MgO (magnesium monoxide), slab cut parallel to the (110) plane, ~8 Å thick, outermost Mg replaced by Ni by LDA => magnetic moment per atom 0.12 Bohr magnetons per atom
Fe3Co2Al in P4/mmm, (110) surface, 7.9 Å film by r2SCAN => magnetic moment per atom 1.95 Bohr magnetons per atom
rutile VO2 in P42/mnm, (100) surface, 11.5 Å film by PBEsol => magnetic moment per atom 0.33 Bohr magnetons per atom
Ni3S2 (trinickel disulphide), slab cut parallel to the (10-11) plane, ~8 Å thick, outermost Ni replaced by Cr by PBE => magnetic moment per atom 0.60 Bohr magnetons per atom
RhCo2, slab cut parallel to the (001) plane, film thickness ~12 Å, {110}-oriented with respect to the parent cubic axes, Fe in place of the outermost Co by PBEsol => magnetic moment per atom 1.58 Bohr magnetons per atom
NiPSe3 (nickel phosphorus triselenide), freestanding sheet by PBE (remark: not the ground state) => magnetic moment per atom 0.35 Bohr magnetons per atom
FeCu in P4/mmm by RPBE => magnetic moment per atom 1.27 Bohr magnetons per atom; vs observed: FeCu (alloy, Fm-3m): saturation moment per atom = 1.162 μB (0 K, saturation magnetization)
Co4AlSiO8 in F-43m by HSE03 => magnetic moment per atom 0.93 Bohr magnetons per atom
CoCuAl(110) in F-43m, film thickness 3.9 Å by PBE => magnetic moment per atom 0.36 Bohr magnetons per atom
bcc elemental iron(111) in Im-3m, film thickness 5.6 Å by PBEsol => magnetic moment per atom 2.37 Bohr magnetons per atom
CrSn2 in P6222 by PBEsol => magnetic moment per atom 0.81 Bohr magnetons per atom
V2Sn2S6TeSe in P3m1 by HSE03 => magnetic moment per atom 0.21 Bohr magnetons per atom
NiWO4 in P2/c, (001) surface, 9.8 Å film by PBE+U => magnetic moment per atom 0.33 Bohr magnetons per atom
L10 NiFe(110), film thickness 3.6 Å by PBE => magnetic moment per atom 1.81 Bohr magnetons per atom
Co4Pd(010) in Immm, film thickness 5.3 Å by PBE => magnetic moment per atom 1.53 Bohr magnetons per atom
CoPt, slab cut parallel to the (11-20) plane, film thickness ~8 Å, {110}-oriented with respect to the parent cubic axes, Ni in place of the outermost Co by LDA => magnetic moment per atom 0.93 Bohr magnetons per atom
CrSiS3, freestanding sheet by WC (remark: not the ground state) => magnetic moment per atom 0.60 Bohr magnetons per atom
Ba2MnO3(001) in C2/c, film thickness 19.0 Å by PBE (remark: not the ground state) => magnetic moment per atom 0.83 Bohr magnetons per atom
MnBi (manganese bismuthide) in P63/mmc, (11-20)-oriented surface, film thickness 4.1 Å by PBEsol => magnetic moment per atom 1.53 Bohr magnetons per atom
YTiO3 in R3c by PBE => magnetic moment per atom 0.20 Bohr magnetons per atom; vs observed: YTiO3 (orthorhombic GdFeO3-type perovskite, Pnma): saturation moment per atom = 0.16 μB (single crystal, magnetometry)
L12 AlNi3 by PBEsol (remark: doubtful) => magnetic moment per atom 0.17 Bohr magnetons per atom; vs observed: saturation moment per atom = 0.0575 μB (L12)
Co in Fd-3m by r2SCAN+rVV10 => magnetic moment per atom 1.89 Bohr magnetons per atom; vs observed: Co (hexagonal, P63/mmc): saturation moment per atom = 1.715 μB (near 0 K)
RhCo in Pmmn by LDA => magnetic moment per atom 0.83 Bohr magnetons per atom
Fe3NiB2 in Fmm2 by PBE => magnetic moment per atom 0.98 Bohr magnetons per atom
MnSnGe in P4/nmm, (100) surface, 4.3 Å film by PBE (remark: not the ground state) => magnetic moment per atom 1.17 Bohr magnetons per atom
K2RhF6, (10-10) film, about 10 Å thick, with Cs for the outermost K by PBEsol => magnetic moment per atom 0.11 Bohr magnetons per atom
MoMn(010) in Cmmm, film thickness 10.6 Å by PBEsol (remark: doubtful) => magnetic moment per atom 0.67 Bohr magnetons per atom
Mo2VS4Se2 in Cm, freestanding sheet, 2-layer by r2SCAN => magnetic moment per atom 0.08 Bohr magnetons per atom
LiCo3Fe3Ge4 in R3m by PBE => magnetic moment per atom 0.54 Bohr magnetons per atom
PdFe3(110) in Fm-3m, film thickness 6.2 Å by PBEsol => magnetic moment per atom 2.24 Bohr magnetons per atom
InAsCrO6 in P312 by r2SCAN => magnetic moment per atom 0.22 Bohr magnetons per atom
β-MnO2 in P42/mnm, (100) surface, 11.1 Å film by PBE (remark: not the ground state) => magnetic moment per atom 1.00 Bohr magnetons per atom